We ran DFT (LDA) on Y2CuAl [P4/mmm] and found that its enthalpy of formation is -0.34 eV per atom.

We ran DFT-PBEsol on SrRuO3 [P63mc] (P = 5 GPa) and found that its computed Eg is 0.00 eV. In the lab, SrRuO3 (Pnma) at ambient pressure shows a band gap of 0 eV (a metal, no gap).

We ran MACE-MPA-0 (machine-learned potential) on TlNO2 [P3121] and found that its mean atomic volume is 18.0 Å^3/atom.

We ran BEEF-vdW on Ti4ZnRh [P4/nmm] and found that its electronic density of states near the Fermi level (within about 0.4 eV) is 0.768 states/eV per atom.